Calculated properties

| Compound | Space group | System | Theory | Result | experiment |
|---|---|---|---|---|---|
| orthorhombic S (elemental sulfur) | Cmcm | at 2 GPa | rVV10 | lowest optical phonon at the zone centre (negative if imaginary) 79.52 cm⁻¹ | - |
| α-diplatinum silicide | - | - | DFT-HSE06 | volume 15 Å³/atom | volume = 15.49 Å³/atom (diffraction) |
| tetragonal AgCuTlInTe4 | I-4 | - | DFT-PBEsol | volume 32 Å³/atom | - |
| tetragonal ZrNbRe2 | P4/mmm | - | HSEsol | density of states within about 0.2 eV of the Fermi level 0.471 states/eV per atom; mean Fermi velocity 6.334 10⁵ m/s | - |